According to DFT (r2SCAN), orthorhombic Ir15Li2Mo3 (space group Cmmm) has a calculated band gap of 0.00 eV. At the hybrid DFT (HSE06) level, monoclinic In5KS8 (space group C2/m) shows a calculated band gap of 2.32 eV. According to DFT (PBEsol), rhombohedral BHHf (space group R-3m) (wavelength: 633, thickness: 10) has a CIELAB chroma of 7, a solar absorption efficiency of a flat surface of 44 %, a visible light transmission (VLT) at 10 nm film thickness of 29 %, an energy width of the hyperbolic regime of 0.00 eV and a 633 nm reflectivity contrast between light polarizations of 3 points. According to DFT (r2SCAN), ZnBe2N2 (space group I4/mmm) has a mass per unit volume of 3.68 g/cm^3 and an E_coh per atom of 4.53 eV per atom. At the DFT (r2SCAN) level, tetragonal F4Li7O4Ta (space group I4/mmm) shows an E_f of -2.92 eV per atom. According to r2SCAN+rVV10 with independent particles and HSE06's gap, where absorption reaches 1 per μm, SnBrCl (space group Pnma) (remark: by direct transitions alone, 0.36 eV above the indirect gap) has a photon energy at which the absorption coefficient reaches 1 μm⁻¹ of 3.91 eV. According to r2SCAN, from the Fermi surface, orthorhombic GeSr2Te (space group Cmcm) has a mean plasma frequency of 1.86 eV. At the DFT (PBEsol) level, Th2SiP (space group R-3m) shows a mass per unit volume of 8.48 g/cm^3 and a total DOS at the Fermi energy of 0.49 per eV per atom. At the hybrid DFT (HSE06) level, orthorhombic BiC2NaO6 (space group Pmc2_1) shows a calculated band gap of 5.53 eV. According to isotropic Eliashberg theory in PBEsol, hexagonal PTi (space group P6_3/mmc) has a superconducting transition temperature from isotropic Eliashberg theory of 0.2 K. At the r2SCAN+rVV10 level, orthorhombic Cl2O4Sr (space group Ccce) shows a cell volume per atom of 15.4 A^3/atom. As measured, it has a volume of 16.28 Å³/atom (293 K, diffraction). According to r2SCAN+rVV10, monoclinic Cr3S2ScSe4 (space group C2/m) has a net magnetic moment μ of 0.00 μB/atom.